CuFe7C2 (P4/mmm); PET-OMat-S (machine-learned potential); C44 44.07 GPa
AgWP2Se6 (C2); PBEsol (remark: doubtful: it includes the strain energy of another functional's geometry); ΔEf -0.04 eV per atom
Co4NiSi10 (C2/m); PBE; cell length a 12.57 Å; lattice constant b 3.796 Å; c-axis lattice parameter 9.301 Å; calculated density 4.941 g cm⁻³; mean NN distance 2.312 Å; lattice parameter β (conventional cell) 119.4 °
W4S5Se3 (P3m1), -1.5% biaxial strain in the (0001) plane; GFN1-xTB (tight binding); conduction-band effective mass 0.85 m0
As2Te3, sheet, +0.8% biaxial strain in its plane; LDA+SOC; calculated min. direct gap 0.456 eV
AlB5N6 (P-62m); rev-vdW-DF2; volume 9.5 Å³/atom
corundum-type In2O3, +3% biaxial strain in the (0001) plane, other dimensions held; PBEsol; mean NN distance 2.183 Å; shortest O–neighbor distance in the first coordination shell 2.183 Å; longest center-to-vertex distance in the O coordination polyhedron 2.301 Å
ZrAg (R-3m); PET-OMat-S (machine-learned potential); bulk modulus K 84 GPa
NaLuO2 (I41/amd), +2.25% biaxial strain in the (001) plane; PBE; strain component in the direction normal to (001) -2.014 %
Rb2MoO4 (Fd-3m); PET-OMAD-S (machine-learned potential); volume 19.3 Å³/atom [experimental value: Rb2MoO4 (C2/m): volume = 20.24 Å³/atom (diffraction)]
Al3As2Sb (P3m1); B3LYP; calculated bandgap energy 1.96 eV
Mo2SSe3, sheet; r2SCAN; cell length a 3.284 Å; lattice constant b 5.686 Å; mean NN distance 2.468 Å; out-of-plane distance between the outermost atoms 3.364 Å; shortest Mo–neighbor distance in the first coordination shell 2.404 Å; longest center-to-vertex distance in the Mo coordination polyhedron 2.541 Å